r2SCAN predicts that the Pd2IrSb2Te (013) surface [Pnma] has a workfunction of 4.7 eV. r2SCAN gives CoMnGe2 [P21] a shear modulus of elasticity of 72 GPa and a Young modulus of 180 GPa. r2SCAN gives Gd8AgGa7O24 [P21/m] a compression modulus of 183 GPa. Experiment gives InTe (Fm-3m) a volume of 29.22 Å³/atom (diffraction). r²SCAN+rVV10 predicts that InTe [P63/mmc] has an average volume per atom of 36 Å^3/atom. r2SCAN gives Sc2CdS4 [Fd-3m] a ρ_calc of 3.51 g/cm^3, a ΔE vs. competing phases of -21 meV per atom and an atomisation energy per atom of 4.81 eV atom⁻¹. Experimentally, GaAs (F-43m) has a surface energy of 0.76 J/m² (single crystal, (110) face, double cantilever beam). r2SCAN predicts that the 4H-GaAs (10-10) surface has a surface energy σ of 0.8 J m-2. r²SCAN+rVV10 predicts that In2AgAsSe2 [I-4m2] has a compression modulus of 55 GPa. r2SCAN predicts that the Pb26RbSe26F (310) surface [I4mm] has a surface energy σ of 0.3 J m-2. r2SCAN gives AlZnPS [Pna21] a heat of formation of -0.8 eV atom⁻¹. r²SCAN+rVV10 predicts that the In6Rh5Li (011) surface [Pmmn] has a workfunction of 3.9 eV. r2SCAN predicts that Al16Au8H [Imm2] (spin-unpolarized) has an average volume per atom of 18 Å^3/atom. r2SCAN gives NiCaSi [P21/c] a net magnetization of 0.0 μB/atom.